At the r2SCAN0 level, In3Ga3PAs5 in R3, #146 (+1% strain along the [0001] axis, no transverse cell relaxation) shows a theoretical electronic band gap of 1.3 eV.
According to r2SCAN+SOC, Rh2Mg2Sn in P-3m1 has a mean atomic volume of 18 Å3/atom.
According to PBEsol, Ir2Pd2CoNi3Si4 in Pmm2, #25 has an E_form of -0.6 eV/atom.
According to MACE-MPA-0+D3(BJ) (machine-learned potential), K2CdTiO4 in I-4 (+1.12% shear strain between [001] and [110]) has an E_strained − E_unstrained of 0.166 meV atom⁻¹ and a σ_shear of 0.265 GPa.
According to PBEsol, Sr2CoWO6 in Fm-3m has a mean atomic volume of 12 Å3/atom. In the lab, Sr2CoWO6 (P21/c) shows a volume of 12.39 Å³/atom (diffraction).
At the PBEsol level, CuZnO2 in P3m1, #156 (-1% axial strain in the [1-100] direction) (remark: doubtful) shows an applied uniaxial stress (σ > 0 for tension) of -1.029 GPa.
According to PBEsol, EuHg2 in P6/mmm, #191 has a net spin moment of 2.3 Bohr magnetons per atom.
According to PBEsol, Sr2TaNbN2O4 in P4cc, #103 has a directional harmonic mean hole mass ⟨1/mh*⟩⁻¹ of 0.507 m_0.
At the PBEsol level, V12GeAs3 in Fm-3, #202 shows a density of states N(E) averaged over approximately EF ± 0.4 eV of 0.992 states/eV per atom.
At the WC level, HfPdAg in I4mm shows a mean atomic volume of 17 Å3/atom.
At the PBEsol level, CsNa2As in R3m shows a min. optical phonon freq. at Γ (imag. as negative) of 42.51 cm-1.
At the r2SCAN level, Ni5Pd in P4/mmm shows an elastic constant C13 of 171.4 GPa, an elastic constant C33 of 274.2 GPa, an elastic constant C44 of 127.8 GPa, a largest local magnetic moment (spin contribution) of 0.816 μ_B, a Poisson's ratio (Voigt–Reuss–Hill average) of 0.306 and a polycrystalline longitudinal sound velocity of 5.849 km/s.
According to BEEF-vdW, Nb8CuNi3Pt12 in R-3m, #166 has a density of states N(E) averaged over approximately EF ± 0.4 eV of 1.174 states/eV per atom.
According to r2SCAN, MgZn3Cd2S2Se4 in Cm, #8 has an E_form of -0.9 eV/atom.
According to vdW-DF, Pd6In2BiSb in P-6m2 (on the lattice of Ni6In2BiSb) has a density of states N(E) averaged over approximately EF ± 0.2 eV of 0.380 states/eV per atom.
At the Stillinger-Weber (force field) level, CdZn4Se3Te2 in Cm, #8 (ε_biax = +1.6% in the (001) plane) shows a mean atomic volume of 26 Å3/atom.
According to vdW-DF-cx, NbRu2Zn in Fm-3m, #225 has an elastic constant C44 of 121.1 GPa, a Poisson's ratio (Voigt–Reuss–Hill average) of 0.335, a polycrystalline longitudinal sound velocity of 5.885 km/s, a transverse elastic wave velocity in the polycrystal of 2.929 km/s and a θD from elastic constants of 402.0 K.
According to LDA, Ca2HfZrSb4 in P2/m has a density of states N(E) averaged over approximately EF ± 0.2 eV of 0.217 states/eV per atom.
According to HISS, rock-salt NbC in Fm-3m has a theoretical electronic band gap of 0.0 eV. Experiment gives it a band gap of 0 eV (a metal, no gap).
At the r2SCAN level, Hg5SSeTe3 in R3m (-0.8% biaxial strain in the (0001) plane) shows a strain component in the direction normal to (0001) of 0.680 %.
At the PBEsol level, MnFe2Pt2Ni5 in P4mm (-3.6% uniaxial strain along [001]) shows a density of states N(E) averaged over approximately EF ± 0.2 eV of 1.311 states/eV per atom, an electron spin polarization in an energy window around EF of -39.90 %, a largest local magnetic moment (spin contribution) of 3.300 μ_B, an E_strained − E_unstrained of 4.953 meV atom⁻¹ and an applied uniaxial stress (σ > 0 for tension) of -3.029 GPa.
At the SevenNet-0+D3(BJ) (machine-learned potential) level, Ba2CdSe2F2 in P-4m2 shows a mean atomic volume of 25 Å3/atom.
At the BEEF-vdW level, Pb6STe5 in C2/m, #12 shows a theoretical min. direct gap of 0.726 eV.
According to HSE06, Sr6IrO in P-31m, #162 (+1.6% axial strain in the [0001] direction) has a density of states N(E) averaged over approximately EF ± 0.2 eV of 0.571 states/eV per atom, an E_strained − E_unstrained of 1.992 meV atom⁻¹ and an applied uniaxial stress (σ > 0 for tension) of 0.933 GPa.